Simulation summary

molybdenum (No. 229)
functional: DFT-LDA
density of states within about 0.2 eV of the Fermi energy: 0.625 states/eV per atom
mean Fermi velocity ⟨vF⟩: 8.023 10⁵ m/s

Mn3Ni2AgP3 (No. 38), +1.6% biaxial strain in the (001) plane
functional: DFT (PBEsol)
maximum distance from Ag to its first-shell neighbors: 2.784 Å
out-of-plane strain ε⊥ for the (001) orientation: -1.727 %

GeSiO4 (No. 65), +1% uniaxial strain along [001]
functional: rigid-ion Morse (force field)
E_strained − E_unstrained: 1.124 meV atom⁻¹
σ_uniaxial (tensile > 0): 4.017 GPa

Ca2TiSnO6 (No. 123), at 3 GPa
functional: DFT (PBE)
CBM effective mass: 0.64 m₀

CaNb2O6 (Fm-3m)
functional: DFT (PBE)
K0: 189 GPa

AgCuPdAl (No. 216)
functional: DFT (PBEsol)
density ρ: 8.999 g/cm^3
average nearest-neighbour interatomic distance: 2.634 Å
unit-cell parameter a: 6.082 Å
avg. NN distance at the Al site (8 neighbors): 2.634 Å

Sc3CoC4 (Immm), -2% biaxial strain in the (001) plane
functional: DFT (PBE)
atomic volume: 10.8 A^3/atom
measured: unstrained Sc3CoC4 (Immm): volume = 11.11 Å³/atom (293 K, diffraction)

AlBN2 (Pmm2), at 1.5 GPa
functional: rVV10
calculated electronic band gap: 2.64 eV

PbPd3Se4 (No. 47)
functional: DFT-LDA
density of states within about 0.2 eV of the Fermi energy: 0.417 states/eV per atom

Ga3AlN4 (No. 8), +3% biaxial strain in the (100) plane, other dimensions held
functional: DFT (PBE)
hole conductivity effective mass (directional harmonic mean): 0.418 m₀
E_strained − E_unstrained: 26.58 meV atom⁻¹
average in-plane normal stress (+ tensile, − compressive): 11.71 GPa

gamma-LiV2O5
functional: r2SCAN meta-GGA
unit-cell parameter a: 7.613 Å
b-axis lattice constant: 6.559 Å
lattice constant c: 7.499 Å
density ρ: 3.349 g/cm^3
average nearest-neighbour interatomic distance: 1.732 Å
measured: a = 9.702, b = 3.607, c = 10.664 Å (diffraction, on the paper's own axes)

beta-moly disilicide, +2.4% uniaxial strain along [1-100], other dimensions held
functional: DFT (PBEsol)
lowest optical phonon frequency at Γ (imaginary shown as negative): 190.7 cm⁻¹

NaMnTi3O8 (No. 8)
functional: PBE+U
E_f: -3.06 eV per atom

HfZrSeS3O2, sheet, -1% biaxial strain in its plane
functional: HSEsol
calculated electronic band gap: 2.09 eV

hcp magnesium metal, +1.5% biaxial strain in the (10-10) plane
functional: PET-OMAD-S (machine-learned potential)
lowest optical phonon frequency at Γ (imaginary shown as negative): 118.5 cm⁻¹

Ba3ZrSn2O9 (No. 123)
functional: DFT (PBEsol)
hole conductivity effective mass (directional harmonic mean): 1.798 m₀

Cs2Mg3N2Se (No. 191)
functional: DFT (PBE)
calculated lowest direct bandgap: 0.260 eV

BiSbS3, sheet, +3% biaxial strain in its plane
functional: PBEsol+D3(BJ)
hole conductivity effective mass (directional harmonic mean): 0.865 m₀
E_strained − E_unstrained: 13.54 meV atom⁻¹
mean normal membrane stress (tension positive): 2.723 N/m

Mg2FeOF4 (No. 63)
functional: PBE+U
highest spin magnetic moment among all atomic sites: 3.760 Bohr magnetons

KScTi2O6 (Fm-3m)
functional: DFT-LDA
lowest optical phonon frequency at Γ (imaginary shown as negative): -346.5 cm⁻¹

HfPtSi (No. 216), +1% uniaxial strain along [001]
functional: DFT (PBE)
density ρ: 11.68 g/cm^3
average nearest-neighbour interatomic distance: 2.647 Å
shortest bond length from Si to its first coordination sphere: 2.647 Å
maximum distance from Si to its first-shell neighbors: 2.647 Å
⟨ε⊥⟩: -0.364 %

CoPt2Ni (No. 47), -3% biaxial strain in the (001) plane
functional: SevenNet-l3i5 (machine-learned potential)
E_strained − E_unstrained: 30.79 meV atom⁻¹
average in-plane normal stress (+ tensile, − compressive): -12.30 GPa

Rb5Cl4I (P4/mmm), at 1 GPa
functional: r2SCANh
calculated electronic band gap: 5.24 eV

RuNi3Si8 (No. 12)
functional: r2SCAN+rVV10
E_f: -0.39 eV per atom